Simulation summary

HISS gives MgCuAgSiSe4 (I-4, No. 82) a calculated energy gap of 2.40 eV.
HSEsol gives Ba2MnTeO6 (Fm-3m, No. 225) (remark: not the ground state) a calculated energy gap of 2.21 eV.
BEEF-vdW gives cubic antiperovskite Ca3GeO (+0.75% [001] uniaxial strain) (remark: doubtful: the gap is so narrow that the bands may be crossed or inverted) a calculated energy gap of 0.02 eV. In experiments on unstrained Ca3GeO (Imma), the band gap is 0.8 eV (powder, diffuse reflectance).
HSEsol gives ZnIn2O4 (zinc indate) (Imma, No. 74) a calculated energy gap of 1.97 eV.
HSE06+D3(BJ) gives Ga4Al4TeSe7 (P3m1) (-1% uniaxial strain along [11-20]) a calculated energy gap of 1.04 eV.
HSE06 predicts that HfSnO4 (Cmmm, No. 65) (-3% (001) biaxial strain) has a calculated energy gap of 4.37 eV.
optB86b-vdW predicts that GaNbO4 (I-4m2) has a calculated energy gap of 1.71 eV.
HSE06 predicts that L10 VPt (-2% [001] uniaxial strain) has a calculated energy gap of 0.00 eV.
BEEF-vdW predicts that CuCd2InSe4 (Cm, No. 8) has a calculated energy gap of 0.00 eV. Experiment gives CuCd2InSe4 (alloy, F-43m) a band gap of 1.05 eV.
LDA gives Mo2WSe6 (Cm, No. 8) a calculated energy gap of 0.94 eV.
r2SCAN+rVV10+SOC gives InGa2Sb3 (C222) a calculated energy gap of 0.00 eV.
optB88-vdW predicts that InGa4As4Sb (Cm) has a calculated energy gap of 0.00 eV.